Computed values

formula; space group; functional; remark; result; experiment
monoclinic NaNiO2; -; DFT-PBE; not the ground state; "max. Γ phonon freq. (computed cell) 559.3 cm^-1; maximum atom-resolved spin moment 0.677 μ_B"; ordered moment 1 μB (monoclinic Jahn-Teller distorted layered structure, powder, for Ni, neutron diffraction)
CrMoO6; P4/n; SevenNet-l3i5 (machine-learned potential); doubtful: it relaxed to a cell whose proportions differ from the given one's by over 8%; max. Γ phonon freq. (computed cell) 1045 cm^-1; -
WSeO6; Fm-3m, #225; DFT-PBEsol; -; max. Γ phonon freq. (computed cell) 1018 cm^-1; -
WZrS4; C2, #5; MACE-MPA-0 (machine-learned potential); -; "max. Γ phonon freq. (computed cell) 464.3 cm^-1; energy relative to the I-4 ordering -19.73 meV per atom"; -
sinoite (Si2N2O); -; DFT-PBE; -; max. Γ phonon freq. (computed cell) 1041 cm^-1; -
NbFeB; Fmmm, #69; PET-OMat-S (machine-learned potential); -; max. Γ phonon freq. (computed cell) 638.0 cm^-1; -
Ca2InGe; Fmmm; SevenNet-l3i5 (machine-learned potential); -; max. Γ phonon freq. (computed cell) 187.8 cm^-1; -
rhombohedral Bi; R-3m, #166; DFT-PBEsol; -; max. Γ phonon freq. (computed cell) 97.40 cm^-1; -